Simulation summary

| Crystal | Space group | System | Method | Remark | Maximum zone-center phonon frequency (no LO-TO splitting) [cm-1] | expt. |
|---|---|---|---|---|---|---|
| TiMo2 | Cmcm | - | SevenNet-0 (machine-learned potential) | without LO-TO splitting | 235 | - |
| cinnabar HgTe | - | +2.4% [11-20]/[0001] shear strain | MACE-MPA-0 (machine-learned potential) | without LO-TO splitting | 167 | HgTe (zinc blende, F-43m): highest zone-centre phonon = 116 cm⁻¹ (film, 1.5 K, resonant Raman scattering) |
| InGaO3 | Pcca | on the lattice of BiGaO3 | DFT-r2SCAN | without LO-TO splitting | 660 | - |
| cubic InLa7 | Fm-3m | uniaxially strained by +4.5% along [110], zero transverse strain | HISS | without LO-TO splitting | 95 | - |
| Hf2N2Se | Immm | - | DFT (LDA) | without LO-TO splitting | 683 | - |
| trigonal Cd3HgS2Te2 | P3m1 | uniaxially strained by +2% along [0001], zero transverse strain | DFT-r2SCAN | without LO-TO splitting | 266 | - |
| cubic Na3PSe4 | - | - | DFT-PBEsol | without LO-TO splitting | 402 | - |
| orthorhombic CdHg4S5 | Imm2 | - | DFT-r2SCAN | without LO-TO splitting | 278 | - |
| Al4CO4 | Cmc21 | +1% biaxial strain in the (001) plane, other dimensions held | DFT-PBEsol | without LO-TO splitting | 872 | - |
| Sn2Ge2S3Se | Cm | +2% biaxial strain in the (001) plane | PET-OMat-S (machine-learned potential) | without LO-TO splitting | 243 | - |
| CaAgGaTe3 | Cm | - | DFT-PBEsol | without LO-TO splitting | 215 | - |
| tetragonal MgO2Sn | I4mm | biaxially strained by +0.5% in the (100) plane | rVV10 | without LO-TO splitting | 554 | - |
| orthorhombic CuMg3Ni2 | Cmmm | - | DFT-PBEsol | without LO-TO splitting | 307 | - |
| tetragonal AgGaMg6 | I4/mmm | - | SevenNet-0 (machine-learned potential) | without LO-TO splitting | 204 | - |
| β-O3Te | - | biaxially strained by -1% in the (0001) plane | DFT-r2SCAN | without LO-TO splitting | 862 | - |
| monoclinic Bi2GaInS2 | Cm | +1.12% [001]/[010] shear strain | rVV10 | without LO-TO splitting | 260 | - |
| trigonal BaMg2N2 | P-3m1 | - | BEEF-vdW | without LO-TO splitting | 461 | - |
| Na2LiAg3C6 | R32 | +2.25% uniaxial strain along [11-20] | DFT-PBEsol | without LO-TO splitting | 1977 | - |
| trigonal GeSn2 | P3m1 | uniaxial strain ε = +4.5% along [0001] | DFT-PBEsol | without LO-TO splitting | 211 | - |
| orthorhombic Se2TeY2 | Immm | - | DFT-PBEsol | without LO-TO splitting | 199 | - |
| orthorhombic Fe2Mn | Cmcm | +2.4% biaxial strain in (100), no Poisson relaxation | DFT-r2SCAN | without LO-TO splitting | 287 | - |
| Mg4ZnSe5 | R3m | - | DFT-r2SCAN | without LO-TO splitting | 336 | - |
| corundum O3V2 | R-3c | biaxially strained by +2% in the (11-20) plane | PET-OMat-S (machine-learned potential) | doubtful: it relaxed to a cell whose proportions differ from the given one's by over 8%; without LO-TO splitting | 640 | - |
| hexagonal LiSbSr | P-6m2 | - | DFT-HSE06 | without LO-TO splitting | 383 | - |